DFT results

As measured, AlN (hexagonal, P63mc) has a Young's modulus of 308 GPa (ceramic), a Poisson's ratio of 0.25 (ceramic) and a density of 3.26 g/cm³ (theoretical). As measured, AlN (wurtzite, P63mc) has a shear modulus of 154 GPa (single crystal, indentation) and a bulk modulus of 207.9 GPa. DFT (r2SCAN) gives 4H-AlN (P63mc) a shear modulus of 133 GPa, a Young's modulus of 329 GPa, a Poisson ratio of 0.24, a density of 3.27 g/cm³, a hydrostatic bulk modulus of 210 GPa and a universal anisotropy index of 0.11.

DFT (r2SCAN) gives Y4AgO7 (C2/m) a mean Bader basin volume (Ag) of 15.8 Å³, a mean Bader basin volume (Y) of 12.7 Å³ and a mean Bader basin volume (O) of 13.7 Å³.

DFT (r2SCAN) gives La4RuAg2 (C2/m) an absorption of a small sphere in water (400 to 700 nm) of 19 μm²/μm³ and an absorption of a small sphere in water (700 to 1350 nm) of 5.9 μm²/μm³.

DFT (r2SCAN) gives sodalite-type Cd4Al6O12Te a field gradient Vzz (Cd) of -0.68 ×10²¹ V/m², a field gradient's asymmetry (Cd) of 0.00, a field gradient Vzz (Al) of 0.56 ×10²¹ V/m², a field gradient's asymmetry (Al) of 0.00, a quadrupole coupling size (Al) of 1.98 MHz and a highest NQR line (Al) of 0.594 MHz.

r2SCAN+U predicts that Li2CuCl4 (C2/m) has a mean spins with what they induce (Cu) of 1 μB.

r2SCAN+U gives Cu5Co19O32 (Cm) an energy above hull of 5 meV/atom and a density of 6.20 g/cm³.

r2SCAN+U shifted to the HSE06 gap gives SrFe2(P2O7)2 (P-1) a refractive index at 589 nm (at 29° from b) of 1.74, a refractive index at 589 nm (at 44° from a) of 1.75 and a refractive index at 589 nm (at 47° from a) of 1.79.

DFT (r2SCAN) gives LiMgPd2In2 (P-3m1) a nearest neighbours (Pd–In) of 2.78 Å and a nearest neighbours (Li–Mg) of 2.81 Å.